formula  symmetry  system  theory  remark  result  experimental value
TiSnO3  P-1, no. 2  -  LDA  -  theoretical widest band gap in the vicinity of the Fermi level 2.250 eV; theoretical energy of the lowest unoccupied state relative to the highest occupied state 2.250 eV  TiSnO3 (R-3): band gap = 1.82 eV (powder, diffuse reflectance)
Zn2NI  Pnma  -  evGW0@r2SCAN  -  theoretical widest band gap in the vicinity of the Fermi level 3.262 eV; theoretical energy of the lowest unoccupied state relative to the highest occupied state 3.262 eV  -
wolframite-type zinc molybdenum oxide  -  Pd-for-Zn substitution (Pd_Zn), 1-in-4 replacement  HISS  -  theoretical widest band gap in the vicinity of the Fermi level 3.181 eV; theoretical energy of the lowest unoccupied state relative to the highest occupied state 3.181 eV; net spin magnetisation per cell 2 Bohr magnetons; maximum local spin moment 1.475 Bohr magnetons  undoped ZnMoO4 (wolframite, P2/c): band gap = 3.22 eV
HgZn5Se6  P1  neutral Se vacancy (site 3 of 6), 24-atom cell  HSE06  -  theoretical widest band gap in the vicinity of the Fermi level 1.744 eV; theoretical energy of the lowest unoccupied state relative to the highest occupied state 1.744 eV  -
GeAs2Te4  R-3m, no. 166  -  HSE06  -  theoretical widest band gap in the vicinity of the Fermi level 0.464 eV; theoretical energy of the lowest unoccupied state relative to the highest occupied state 0.464 eV  -
Ga6NP5  C222, no. 21  neutral P-site vacancy (V_P) (site 2 of 3), cell size N_atoms = 24  HSE06  -  theoretical widest band gap in the vicinity of the Fermi level 0.414 eV; theoretical energy of the lowest unoccupied state relative to the highest occupied state 0.000 eV  -
Sc2S2BrI  Pmm2, no. 25  Cl-for-Br substitution (Cl_Br), 1-in-4 replacement  HSE06+D3(BJ)  -  theoretical widest band gap in the vicinity of the Fermi level 2.690 eV; theoretical energy of the lowest unoccupied state relative to the highest occupied state 2.690 eV  -
RbMnO2  P-1  -  HSE06  not the ground state  theoretical widest band gap in the vicinity of the Fermi level 2.980 eV; theoretical energy of the lowest unoccupied state relative to the highest occupied state 2.980 eV; maximum local spin moment 3.424 Bohr magnetons  -
SnSi7Ge8  P-4m2, no. 115  Pb-for-Si substitution (Pb_Si) (site 3 of 4), 1-in-14 replacement  HSEsol+SOC  -  theoretical widest band gap in the vicinity of the Fermi level 0.470 eV; theoretical energy of the lowest unoccupied state relative to the highest occupied state 0.470 eV  -
IrCdRbCl6  P312, no. 149  neutral Cl-site vacancy (V_Cl), cell size N_atoms = 27  HSE06  -  theoretical widest band gap in the vicinity of the Fermi level 2.827 eV; theoretical energy of the lowest unoccupied state relative to the highest occupied state 2.827 eV; net spin magnetisation per cell 1 Bohr magnetons; maximum local spin moment 0.647 Bohr magnetons  -
orthorhombic copper metagermanate  Pmma, no. 51  Co-for-Cu substitution (Co_Cu), 1-in-6 replacement  HISS  not the ground state  theoretical widest band gap in the vicinity of the Fermi level 3.928 eV; theoretical energy of the lowest unoccupied state relative to the highest occupied state 3.928 eV; net spin magnetisation per cell 8 Bohr magnetons; maximum local spin moment 2.680 Bohr magnetons  undoped CuGeO3 (Pmma): optical gap = 3.5 eV (roughly, at an unstated temperature, from the absorption edge)
LaTaO4  Cmc21  Sb substituting for Ta, 1 in 4  HSE06  -  theoretical widest band gap in the vicinity of the Fermi level 5.339 eV; theoretical energy of the lowest unoccupied state relative to the highest occupied state 5.339 eV  -